{"compound": "Pt2Ga3", "space_group": "P-3m1", "method": "PET-MAD-S 1.6 (machine-learned potential)", "E_f [eV/atom]": -0.65}
{"compound": "NaLiAsPN4", "space_group": "I-4", "system": "(100) surface plane, thickness t = 9.9 Å", "method": "revPBE", "remark": "doubtful: it includes the strain energy of another functional's geometry", "surface formation energy [J/m^2]": 1.46}
{"compound": "ordered Sn0.5Ge0.5Se", "system": "2D sheet", "method": "HSE06", "remark": "doubtful", "electron affinity (EA) [eV]": 3.04}
{"compound": "VN", "system": "(11-20) film, about 8 Å thick", "method": "PBE", "remark": "doubtful", "DOS within ~0.2 eV of EF [states/eV per atom]": 0.624}
{"compound": "K5Te3", "space_group": "I4/m", "system": "V_K⁰ center (6-fold site), supercell of 32 atoms", "method": "r2SCAN", "total spin moment per cell [μB]": 1, "largest on-site spin moment [μB]": 0.179}
{"compound": "ordered ZnS0.75Se0.25", "space_group": "Cm", "system": "(010) surface plane, thickness t = 5.9 Å", "method": "LDA", "calculated Eg (direct) [eV]": 2.470}
{"compound": "ScZn2", "space_group": "I4_1/amd", "system": "(001) surface plane, thickness t = 5.9 Å", "method": "PET-OMat-S (machine-learned potential)", "surface formation energy [J/m^2]": 0.85}
{"compound": "B3 BeTe", "system": "(110) surface plane, thickness t = 17.8 Å", "method": "PBE", "remark": "doubtful: it includes the strain energy of another functional's geometry", "surface formation energy [J/m^2]": 0.41}
{"compound": "3R-MoSSe", "method": "PET-OMAD-S+D3(BJ) (machine-learned potential)", "volume [Å3/atom]": 17.3}
{"compound": "GeSb2Se2Te2", "space_group": "R3m", "method": "HSE06", "calculated VBM–CBM gap [eV]": 0.47}
{"compound": "LiF", "space_group": "Fm-3m", "system": "(110) surface plane, thickness t = 7.2 Å", "method": "r2SCAN", "ionization potential (IP) [eV]": 7.52, "experimental value": "LiF (Fm-3m): ionisation energy = 12.3 eV (approximate; called work function, vacuum level to valence band top)"}
{"compound": "CsMnI3", "space_group": "P6_3/mmc", "method": "r²SCANh", "calculated largest eigenvalue gap in the neighborhood of the Fermi level [eV]": 3.848, "calculated energy separation between the highest filled and lowest empty states [eV]": 3.848, "largest on-site spin moment [μB]": 4.508, "experimental value": "ordered moment = 3.7 μB (powder, for Mn, neutron diffraction)"}